Task: estimate the DFT-r2SCAN result for Cr₃NiNa₂O₈ (R3̄m).
Answer: largest atomic spin magnetic moment 2.310 μB

Task: estimate the DFT-HSE06 result for Cd₂Mn₆CN (P4/mmm).
Answer: largest atomic spin magnetic moment 3.789 μB

Task: estimate the LDA+U result for cubic perovskite NiRbF₃.
Answer: largest atomic spin magnetic moment 1.759 μB

Task: estimate the DFT-PBEsol result for cubic GaMo₄S₈.
Answer: largest atomic spin magnetic moment 0.120 μB

Q: What does DFT-PBE give for Mn₃SSe₂ (C2/m) (+4.5% biaxial strain in the (010) plane)?
A: The largest atomic spin magnetic moment is 4.158 μB.

Task: estimate the rev-vdW-DF2 result for MnPSe₃ (R3̄) (at 2 GPa).
Answer: largest atomic spin magnetic moment 4.062 μB
As measured, MnPSe3 (R-3) at ambient pressure has an ordered moment of 4.74 μB (for Mn, 4.2 K, neutron powder diffraction).

Q: What does PBE+U give for SnIn₄Eu₂Sr (Cmcm)?
A: The largest atomic spin magnetic moment is 6.760 μB.

Task: estimate the r2SCAN+rVV10 result for VSeTe (P-3m1).
Answer: largest atomic spin magnetic moment 1.062 μB